DFT results

crystal & symmetry & case & functional & remark & result & lab value \\
\hline
CoZn$_{3}$N & P4/mmm & -1% uniaxial strain parallel to [001] & PBEsol+DMFT & - & calculated VBM–CBM gap 0.00 eV & - \\
La$_{2}$Ge$_{2}$S & R$\bar{3}$m & - & HSE06 & - & calculated VBM–CBM gap 0.00 eV & - \\
Ga$_{2}$NiFe$_{5}$ & I4/mmm & (100) biaxial strain, ε = -2% & PBEsol & - & volume 11.2 Å³/atom & - \\
CrAsSiO & P4/nmm & - & HSE06 & - & E$_{f}$ -0.73 eV/atom & - \\
Ca$_{2}$RbCl$_{5}$ & Immm & under 1.5 GPa & SCAN+rVV10 & - & calculated minimum direct band gap 5.232 eV & - \\
δ-Pd2Al3 & P-3m1 & - & PET-OMat-S (machine-learned potential) & without LO-TO splitting & highest optical phonon frequency at Γ 325 1/cm & - \\
Pd$_{7}$Co & Fm$\bar{3}$m & - & AM05 & - & maximum local spin moment 0.000 μB & - \\
LuNi2B2C & I4/mmm & +1.5% uniaxial strain along [001], other dimensions held & HSE06 & - & calculated VBM–CBM gap 0.00 eV & unstrained LuNi2B2C (I4/mmm): band gap = 0 eV (a metal, no gap) \\
In2SnBi2 & C2/m & - & PBEsol & doubtful & DOS near E$_{F}$ (about ±0.2 eV) 0.468 states/eV per atom & - \\
SnScSbTe$_{4}$ & R3m & +2% uniaxial strain parallel to [0001] & optB88-vdW & - & volume 33.3 Å³/atom & - \\
Cd$_{2}$Cs$_{3}$Cl$_{7}$ & I4/mmm & - & r²SCAN & doubtful & direction-averaged hole mass m$_{h}$ (harmonic mean) 1.119 mₑ & - \\
Sn2Si3 & Cm & - & AM05 & - & volume 25.5 Å³/atom & - \\
silver thiophosphate & Pmn2$_{1}$ & - & r²SCAN & without LO-TO splitting & highest optical phonon frequency at Γ 533 1/cm & - \\
In$_{4}$AuCuSc$_{6}$ & I4/mmm & (001) biaxial strain, ε = +1.5% & PBEsol & - & DOS near E$_{F}$ (about ±0.4 eV) 0.809 states/eV per atom; E$_{strained}$ − E$_{unstrained}$ 1.915 meV per atom; mean in-plane stress (negative in compression) 0.867 GPa & - \\
In$_{2}$V$_{5}$Nb & I4/mmm & - & PBEsol & - & volume 15.5 Å³/atom & - \\
WTiN & C2/m & - & PBEsol & - & volume 11.9 Å³/atom & - \\
EuOH & R$\bar{3}$m & - & PBEsol & - & volume 13.2 Å³/atom & - \\
In$_{2}$AlBaGe & Imm2 & - & HSE06 & - & Debye temperature (elastic) 214.2 K & - \\
GaInAsSb & P3m1 & - & LDA & - & DOS near E$_{F}$ (about ±0.2 eV) 0.127 states/eV per atom & - \\
MgIn2P2 & P63/mmc & - & PET-OMat-S (machine-learned potential) & - & elastic stiffness constant C$_{44}$ 18.54 GPa; Poisson's ratio ν$_{H}$ in the Hill approximation 0.292; longitudinal sound velocity v$_{l}$ (polycrystalline) 4.459 km/s; transverse elastic wave velocity in the polycrystal 2.415 km/s; Debye temperature (elastic) 280.7 K & - \\
Ca4PdPtAu2P4 & Imm2 & - & PET-OMat-S (machine-learned potential) & - & volume 20.8 Å³/atom & - \\
Li$_{3}$Ca$_{2}$ & P$\bar{3}$m1 & - & PET-MAD-S 1.6 (machine-learned potential) & - & incompressibility 14 GPa & - \\
TlAgGeF$_{6}$ & P312 & - & SevenNet-0 (machine-learned potential) & - & incompressibility 21 GPa & - \\
D022 TaNi3 & I4/mmm & +2.4% biaxial strain in the (100) plane, other dimensions held & EAM (force field) & without LO-TO splitting & highest optical phonon frequency at Γ 263 1/cm & - \\